First-principles data

According to r2SCAN+rVV10, VCsN2 (space group Fd-3m, no. 227) has a density of 4.94 g cm⁻³, a formation energy ΔEcp relative to the most competing phases of -200 meV per atom and a cohesive energy Ec of 4.85 eV/atom.
At the DFT-r2SCAN level, TiTaIr6B (space group P4/nmm) shows a formation energy of -0.7 eV/atom.
According to r2SCAN+U, UNaO2Br2 (space group Amm2, no. 38) has a volume of 26 Å^3/atom.
According to DFT-HSE06, VYb2O4 (space group P4_2/ncm, no. 138) has a formation energy of -3.0 eV/atom.
At the DFT-r2SCAN level, Sn2Ru3NiMg2 (space group R3m, no. 160) shows a density of 8.84 g cm⁻³, a cohesive energy Ec of 4.37 eV/atom and a DOS at the Fermi level of 0.355 per eV per atom.
At the PBE force theorem, mean field level, RhCo6 (space group R-3, no. 148) (transition: Curie) shows a Curie point from molecular-field theory with force-theorem exchange constants of 1518 K.
According to DFT-r2SCAN, AuTl3TeO5 (space group P-1, no. 2) has a density of 9.50 g cm⁻³ and a cohesive energy Ec of 3.44 eV/atom.
According to r2SCAN+D4, C8H6O4S2 (space group P-1, no. 2) has a volume of 11 Å^3/atom.
According to DFT-r2SCAN, LaSr4Li12 (space group P-6m2, no. 187) has a density of 1.82 g cm⁻³, a formation energy ΔEcp relative to the most competing phases of 67 meV per atom, a cohesive energy Ec of 1.71 eV/atom and a DOS at the Fermi level of 0.74 per eV per atom.
According to DFT-r2SCAN, TiZnCu2Se4 (space group I-4, no. 82) has a total magnetic moment per atom of 0.0 μB/atom.
At the DFT-PBEsol level, LiSmS2 (space group R-3m) shows a density of 4.46 g cm⁻³.
According to DFT-PBE, MoEuN2 (space group P6_3/mmc, no. 194) has a modulus of elasticity in shear of 116 GPa and a modulus of elasticity of 294 GPa.
At the DFT-PBE level, IrMn3N (space group P-4m2, no. 115) shows a formation energy of -0.3 eV/atom.
According to DFT-HSE06, RhCuTeSe3 (space group P2_1, no. 4) has a calculated Eg of 0.0 eV.
According to DFT-PBE, Co5H (space group I4/m) has a total magnetic moment per atom of 1.3 μB/atom.
At the an independent-particle absorption spectrum (r2SCAN, shifted to HSE06's gap) level, CsTaCl6 (space group C2/c) (gap: HSE06, wavelength: 589, thickness: 500) shows a calculated optical absorption edge minus bandgap of 0.10 eV, a refractive index n (λ = 589 nm) of 1.99 and a birefringence value (Δn) at λ = 589 nm of 0.016.
At the DFT-PBE level, PbK4O4 (space group I-4, no. 82) (nonmagnetic calculation) shows a calculated direct gap Eg^dir of 1.56 eV.
According to DFT-r2SCAN, MnPdZnAl (space group F-43m) has a density of 7.33 g cm⁻³, a cohesive energy Ec of 3.52 eV/atom and a DOS at the Fermi level of 0.336 per eV per atom.
At the DFT-PBE level, PtDySb (space group F-43m, no. 216) shows a density of 11.01 g cm⁻³, a formation energy ΔEcp relative to the most competing phases of -164 meV per atom and a DOS at the Fermi level of 0.00 per eV per atom.
At the DFT-r2SCAN level, SnLi2TeO6 (space group Pnn2, no. 34) shows a density of 5.41 g cm⁻³, a formation energy ΔEcp relative to the most competing phases of -10 meV per atom and a cohesive energy Ec of 4.32 eV/atom.
According to r2SCAN+rVV10, Na2Li5F7 (space group P-1) has a modulus of elasticity in shear of 22 GPa and a modulus of elasticity of 57 GPa.
According to DFT-HSE06, delafossite AgInO2 (space group R-3m) has a calculated direct gap Eg^dir of 2.54 eV, a density of 7.14 g cm⁻³ and a formation energy ΔEcp relative to the most competing phases of -30 meV per atom. In the lab, it shows a smallest direct gap of 3.0 eV (3-layer polytype, powder, diffuse reflectance).
According to G0W0 with the Wannier-Mott model (from r2SCAN), Sc3Cu3Sb4 (space group I-43d) has a lowest direct exciton energy (G0W0+BSE) of 0.70 eV.
According to DFT-r2SCAN, LiSi (space group I4_1/a, no. 88) has a density of 1.87 g cm⁻³, a formation energy ΔEcp relative to the most competing phases of -8 meV per atom, a cohesive energy Ec of 3.33 eV/atom and a DOS at the Fermi level of 0.01 per eV per atom. When LiSi (I41/a) is measured, the density is 1.852 g/cm³.